DFT results

| Compound | Symmetry | System | Method | Result | experimental value |
|---|---|---|---|---|---|
| CuZrMg2 | I4/mmm | - | r2SCAN | a-axis lattice constant 4.450 angstrom; unit-cell parameter c 15.42 angstrom; ρ 4.424 g/cm³; mean distance to the closest neighbouring atom 2.828 angstrom | - |
| C4Cl6Ge2O4Ru | P21/c | - | HSE06+D3 | a-axis lattice constant 8.417 angstrom; lattice parameter b 10.30 angstrom; unit-cell parameter c 11.71 angstrom; ρ 2.425 g/cm³; mean distance to the closest neighbouring atom 1.665 angstrom; β (conventional cell) 129.6 ° | b = 10.025 Å (X-ray diffraction, on the paper's own axes) |
| NiAg4Al5 | P3m1 | -2% biaxial strain in the (0001) plane | r2SCAN | a-axis lattice constant 2.823 angstrom; unit-cell parameter c 22.17 angstrom; ρ 6.785 g/cm³; mean distance to the closest neighbouring atom 2.684 angstrom; minimum first-shell coordination distance d_min of Al 2.442 angstrom; first-shell Al bond distance (max.) 2.827 angstrom | - |
| NiIn2Co5 | R3m | - | PBEsol | a-axis lattice constant 2.737 angstrom; unit-cell parameter c 48.48 angstrom; ρ 9.234 g/cm³; mean distance to the closest neighbouring atom 2.486 angstrom; minimum first-shell coordination distance d_min of Co 2.396 angstrom; first-shell Co bond distance (max.) 2.737 angstrom | - |